ordered Ge0.125Si0.875 (space group Pmm2), +4.5% shear, axes [100] and [010]
functional: AM05
remark: without LO-TO splitting
highest zone-center phonon frequency: 502 cm⁻¹

Ru2TiAl3 (space group Pmmm)
functional: DFT-PBE
remark: without LO-TO splitting
highest zone-center phonon frequency: 380 cm⁻¹

ordered InSe0.5S0.5 (space group R3m), +1.5% [0001] uniaxial strain, lateral dimensions fixed
functional: PET-OMat-S+D3(BJ) (machine-learned potential)
remark: without LO-TO splitting
highest zone-center phonon frequency: 262 cm⁻¹

ordered Sn0.1Si0.9 (space group I-4m2), +1% [001] uniaxial strain, lateral dimensions fixed
functional: PET-MAD-S 1.6 (machine-learned potential)
remark: without LO-TO splitting
highest zone-center phonon frequency: 493 cm⁻¹

Sr2PdO3 (space group Immm)
functional: DFT-PBE
remark: without LO-TO splitting
highest zone-center phonon frequency: 595 cm⁻¹

Ga2AlAsSb2 (space group P3m1)
functional: DFT-r2SCAN
remark: without LO-TO splitting
highest zone-center phonon frequency: 324 cm⁻¹

GeBi2Te4 (space group I-4m2)
functional: GFN1-xTB (tight binding)
remark: without LO-TO splitting
highest zone-center phonon frequency: 148 cm⁻¹
experiment: GeBi2Te4 (R-3m): highest zone-centre phonon 159.8 cm⁻¹ (single crystal, 4 K, Raman scattering)

ordered Hf0.2Zr0.8O2 (space group I4/m), +0.5% equibiaxial strain in (100)
functional: DFT-PBE
remark: without LO-TO splitting
highest zone-center phonon frequency: 634 cm⁻¹

ordered Sn0.5Ge0.5O (space group P4/nmm), ε_biax = +3% in the (001) plane, all other strains zero
functional: rev-vdW-DF2
remark: without LO-TO splitting
highest zone-center phonon frequency: 493 cm⁻¹

ordered In0.75Ga0.25Sb0.5As0.5 (space group P-4m2)
functional: PBE+D3
remark: without LO-TO splitting
highest zone-center phonon frequency: 233 cm⁻¹

Ta2CrC2 (space group R-3m)
functional: PET-OMat-S (machine-learned potential)
remark: without LO-TO splitting
highest zone-center phonon frequency: 639 cm⁻¹

ordered Sn0.125Ge0.875Te (space group Cm)
functional: rVV10
remark: without LO-TO splitting
highest zone-center phonon frequency: 150 cm⁻¹

CsCl-type LuCd (space group Pm-3m)
functional: DFT-PBEsol
remark: without LO-TO splitting
highest zone-center phonon frequency: 116 cm⁻¹

MgCdZnO3 (space group Cm), +1.5% shear, axes [010] and [001]
functional: DFT-PBEsol
remark: without LO-TO splitting
highest zone-center phonon frequency: 532 cm⁻¹

ordered Mg0.5Cd0.25Zn0.25S (space group Pm)
functional: MACE-MPA-0 (machine-learned potential)
remark: without LO-TO splitting
highest zone-center phonon frequency: 327 cm⁻¹

ordered SrHf0.5Ti0.5O3 (space group P4/m)
functional: DFT-PBE
remark: without LO-TO splitting
highest zone-center phonon frequency: 771 cm⁻¹

Cr3Fe3Sn2 (space group P-6m2)
functional: MACE-MPA-0 (machine-learned potential)
remark: without LO-TO splitting
highest zone-center phonon frequency: 256 cm⁻¹

Co10NiCu (space group P3m1)
functional: EAM (force field)
remark: without LO-TO splitting
highest zone-center phonon frequency: 318 cm⁻¹

cubic silicon nitride
functional: DFT-PBEsol
remark: without LO-TO splitting
highest zone-center phonon frequency: 955 cm⁻¹
experiment: Si3N4 (P63/m): highest zone-centre phonon 1047 cm⁻¹ (Raman)

rock-salt titanium nitride (space group Fm-3m)
functional: DFT-PBEsol
remark: without LO-TO splitting
highest zone-center phonon frequency: 536 cm⁻¹

Pd12Sn3Sb (space group Pmm2)
functional: PET-OMat-S (machine-learned potential)
remark: without LO-TO splitting
highest zone-center phonon frequency: 191 cm⁻¹

NiZnPb2 (space group P-3m1)
functional: DFT-PBEsol
remark: without LO-TO splitting
highest zone-center phonon frequency: 202 cm⁻¹

Sc2AlSb3 (space group P-6m2)
functional: PET-OMat-S (machine-learned potential)
remark: without LO-TO splitting
highest zone-center phonon frequency: 251 cm⁻¹

ordered GaP0.25As0.5Sb0.25 (space group R3m)
functional: SevenNet-l3i5 (machine-learned potential)
remark: without LO-TO splitting
highest zone-center phonon frequency: 320 cm⁻¹

ordered Ba0.5Ca0.5HfO3 (space group P4/mmm)
functional: DFT-PBE
remark: without LO-TO splitting
highest zone-center phonon frequency: 789 cm⁻¹

CsCl-type ruthenium monosilicide (space group Pm-3m)
functional: DFT-PBEsol
remark: without LO-TO splitting
highest zone-center phonon frequency: 240 cm⁻¹

HfSiC2 (space group R3m)
functional: DFT-PBE
remark: without LO-TO splitting
highest zone-center phonon frequency: 765 cm⁻¹

Li3N (space group P6/mmm), +1% biaxial strain in the (0001) plane, other dimensions held
functional: DFT-PBEsol
remark: without LO-TO splitting
highest zone-center phonon frequency: 688 cm⁻¹

SnGeSiCO8 (space group Imm2)
functional: DFT-PBEsol
remark: without LO-TO splitting
highest zone-center phonon frequency: 2424 cm⁻¹

In2Ga2SSe3 (space group P3m1), +4.5% biaxial strain in the (0001) plane, other dimensions held
functional: PBE+D3(BJ)
remark: without LO-TO splitting
highest zone-center phonon frequency: 258 cm⁻¹

Ta2TiVC4 (space group C2/m)
functional: PET-OMAD-S (machine-learned potential)
remark: without LO-TO splitting
highest zone-center phonon frequency: 710 cm⁻¹

LiScFe2O4 (space group P4/mmm)
functional: PET-OMat-S (machine-learned potential)
remark: without LO-TO splitting
highest zone-center phonon frequency: 646 cm⁻¹